Computed values

CdZnTe2 [Pmm2] ((001)-plane biaxial strain: -2%) was studied in HSE06, where its unit cell dimension a equals 4.389 Å, its unit-cell parameter b equals 4.389 Å, its length of lattice vector c equals 19.63 Å, its density equals 5.704 g/cm3, its average nearest-neighbour interatomic distance equals 2.713 Å and its shortest Te nearest-neighbour distance equals 2.664 Å.
Within r2SCAN, Ce4Mn4SiGe3 [I4mm] is found to have a unit cell dimension a of 5.955 Å, a length of lattice vector c of 12.90 Å, a density of 7.452 g/cm3, an average nearest-neighbour interatomic distance of 2.545 Å, a shortest Si nearest-neighbour distance of 2.373 Å and a largest Si–ligand distance in the first coordination shell of 2.373 Å.
Nb4N5 [I4/m] was studied in r2SCAN, where its unit cell dimension a equals 6.883 Å, its length of lattice vector c equals 4.278 Å, its density equals 7.238 g/cm3, its average nearest-neighbour interatomic distance equals 2.110 Å, its shortest N nearest-neighbour distance equals 2.080 Å and its largest N–ligand distance in the first coordination shell equals 2.213 Å. As measured, it has a = 6.853, c = 4.27 Å (powder).
high-pressure orthorhombic FeP4 was studied in HSE06, where its unit cell dimension a equals 4.973 Å, its unit-cell parameter b equals 10.17 Å, its length of lattice vector c equals 5.511 Å, its density equals 4.286 g/cm3 and its average nearest-neighbour interatomic distance equals 2.169 Å. As measured, it has a = 5.005, b = 10.213, c = 5.53 Å (diffraction, on the paper's own axes) and a density of 4.22 g/cm³ (orthorhombic high-pressure (p), 298 K, X-ray density).
Al4CO4 [Cmc2_1] (under uniaxial strain of +2.25% in the [001] direction) was studied in HSE06, where its unit cell dimension a equals 5.707 Å, its unit-cell parameter b equals 8.482 Å, its length of lattice vector c equals 9.301 Å, its density equals 2.714 g/cm3, its average nearest-neighbour interatomic distance equals 1.802 Å and its shortest C nearest-neighbour distance equals 1.909 Å. When Al4CO4 (Cmc21) is measured, a = 5.76, b = 8.537, c = 9.121 Å (diffraction, on the paper's own axes).
Mn [Pm-3n] was studied in r2SCAN, where its unit cell dimension a equals 4.378 Å, its density equals 8.695 g/cm3, its average nearest-neighbour interatomic distance equals 2.254 Å and its average distance d_avg from Mn to the 12 nearest atoms equals 2.503 Å. In experiments on Mn (α, I-43m), the density is 7.43 g/cm³ (298 K).
Within r2SCAN+D3(BJ), Bi2Se2Te [Cm] is found to have a unit cell dimension a of 7.314 Å, a unit-cell parameter b of 4.222 Å, a length of lattice vector c of 10.29 Å, a density of 7.569 g/cm3, an average nearest-neighbour interatomic distance of 2.970 Å and an average distance d_avg from Bi to the 6 nearest atoms of 3.016 Å. Experiment gives Bi2Se2Te (tetradymite structure, R-3m) a density of 7.94 g/cm³ (from X-ray cell).
Within r2SCAN, SrAgSi3 [I4mm] (+1.2% biaxial strain in the (110) plane) is found to have a unit cell dimension a of 4.388 Å, a length of lattice vector c of 10.37 Å, a density of 4.652 g/cm3, an average nearest-neighbour interatomic distance of 2.694 Å, a shortest Ag nearest-neighbour distance of 2.581 Å and a largest Ag–ligand distance in the first coordination shell of 2.583 Å.
Within rVV10, alpha-O (pressure: 1.5 GPa) is found to have a unit cell dimension a of 3.937 Å, a length of lattice vector c of 3.177 Å and a density of 1.843 g/cm3. Experimentally, O2 (α, C2/m) at ambient pressure has a density of 1538 kg/m³.
Ca3PbS4 [P4/mmm] (pressure: 2 GPa) was studied in r2SCAN, where its unit cell dimension a equals 4.045 Å, its length of lattice vector c equals 11.44 Å, its density equals 4.043 g/cm3, its average nearest-neighbour interatomic distance equals 2.822 Å, its shortest Pb nearest-neighbour distance equals 2.860 Å and its largest Pb–ligand distance in the first coordination shell equals 2.931 Å.
Within r2SCAN, CuAlS2 [P6_3/mmc] (under uniaxial strain of +1.2% in the [11-20] direction) is found to have a unit cell dimension a of 3.540 Å, a length of lattice vector c of 13.64 Å, a density of 3.444 g/cm3, an average nearest-neighbour interatomic distance of 2.200 Å, a shortest S nearest-neighbour distance of 2.132 Å and a largest S–ligand distance in the first coordination shell of 2.132 Å. When unstrained CuAlS2 (I-42d) is measured, the density is 3.45 g/cm³.
In4AlGaN6 [Pm] was studied in HSE06, where its unit cell dimension a equals 5.892 Å, its unit-cell parameter b equals 3.381 Å, its length of lattice vector c equals 8.316 Å, its density equals 6.415 g/cm3, its average nearest-neighbour interatomic distance equals 2.014 Å and its conventional unit cell angle β equals 90.27 °.
Within r2SCAN, Ti2Mo2CN [Imm2] is found to have a unit cell dimension a of 4.196 Å, a unit-cell parameter b of 4.238 Å, a length of lattice vector c of 8.416 Å, a density of 6.961 g/cm3 and an average nearest-neighbour interatomic distance of 2.040 Å.
ZrVI6 [P-31m] (pressure: 2 GPa) was studied in r2SCAN+D3(BJ) (remark: not the ground state), where its unit cell dimension a equals 6.902 Å, its length of lattice vector c equals 6.593 Å, its density equals 5.516 g/cm3, its average nearest-neighbour interatomic distance equals 2.807 Å, its shortest Zr nearest-neighbour distance equals 2.841 Å and its largest Zr–ligand distance in the first coordination shell equals 2.841 Å.
Within r2SCAN+rVV10, AlBN2 [Pc] is found to have a unit cell dimension a of 3.116 Å, a unit-cell parameter b of 5.580 Å, a length of lattice vector c of 4.749 Å, a density of 3.060 g/cm3, an average nearest-neighbour interatomic distance of 1.566 Å and a conventional unit cell angle β of 120.1 °.
BTaO4 [I4_1/amd] was studied in r2SCAN, where its unit cell dimension a equals 6.223 Å, its length of lattice vector c equals 5.482 Å, its density equals 8.002 g/cm3 and its average nearest-neighbour interatomic distance equals 1.564 Å. Measurements on BTaO4 (I41/amd) find a = 6.213, c = 5.486 Å (zircon type) and a density of 7.86 g/cm³ (behierite).
Within r2SCAN, RbKAu2SeS [Amm2] ((001)-plane biaxial strain: +1%) is found to have a unit cell dimension a of 6.788 Å, a unit-cell parameter b of 6.678 Å, a length of lattice vector c of 8.144 Å, a density of 5.663 g/cm3, an average nearest-neighbour interatomic distance of 2.695 Å and a shortest S nearest-neighbour distance of 2.318 Å.
Nb2V3Al [R-3m] ((11-20)-plane biaxial strain: -1.2%) was studied in r2SCAN, where its unit cell dimension a equals 4.879 Å, its length of lattice vector c equals 12.97 Å, its density equals 6.728 g/cm3, its average nearest-neighbour interatomic distance equals 2.601 Å, its shortest Nb nearest-neighbour distance equals 2.856 Å and its largest Nb–ligand distance in the first coordination shell equals 3.261 Å.
NiSnF6 [R-3] (under uniaxial strain of -2% in the [0001] direction) was studied in HSE06, where its unit cell dimension a equals 5.359 Å, its length of lattice vector c equals 13.50 Å, its density equals 4.323 g/cm3, its average nearest-neighbour interatomic distance equals 1.972 Å, its shortest Sn nearest-neighbour distance equals 1.968 Å and its largest Sn–ligand distance in the first coordination shell equals 1.968 Å. As measured, unstrained NiSnF6 (R-3) has a = 5.15 Å (powder, uncertain last digit).
Within PBEsol, antiperovskite Y3AlC is found to have a unit cell dimension a of 4.838 Å, a density of 4.483 g/cm3 and an average nearest-neighbour interatomic distance of 2.619 Å. Experiment gives it a = 4.89 Å (perovskite).
Within r2SCAN, Ge5Si2C [P3m1] (under uniaxial strain of -1.5% in the [11-20] direction) is found to have a unit cell dimension a of 3.789 Å, a length of lattice vector c of 12.45 Å, a density of 4.675 g/cm3, an average nearest-neighbour interatomic distance of 2.222 Å, a shortest Ge nearest-neighbour distance of 2.241 Å and a largest Ge–ligand distance in the first coordination shell of 2.461 Å.
Ni2As2O7 [C2/m] (pressure: 15 GPa) was studied in HSE06, where its unit cell dimension a equals 6.193 Å, its unit-cell parameter b equals 8.178 Å, its length of lattice vector c equals 4.660 Å, its density equals 5.423 g/cm3, its average nearest-neighbour interatomic distance equals 1.721 Å and its average Ni-site bond length (6 nearest neighbors) equals 2.022 Å.
Sr3Zn3BiAs2H3 [R3] (pressure: 10 GPa) was studied in HSE06, where its unit cell dimension a equals 7.249 Å, its length of lattice vector c equals 13.53 Å, its density equals 6.640 g/cm3, its average nearest-neighbour interatomic distance equals 2.074 Å, its shortest Sr nearest-neighbour distance equals 2.415 Å and its largest Sr–ligand distance in the first coordination shell equals 2.457 Å.
Within r2SCAN+D3(BJ), NbGeSe [P4/nmm] (remark: doubtful: the cells may differ in a second way, such as a distortion that only some of them made, so their differences needn't come from the stated change) is found to have a unit cell dimension a of 3.590 Å, a length of lattice vector c of 8.176 Å, a density of 7.705 g/cm3, an average nearest-neighbour interatomic distance of 2.662 Å and an average distance d_avg from Ge to the 8 nearest atoms of 2.619 Å.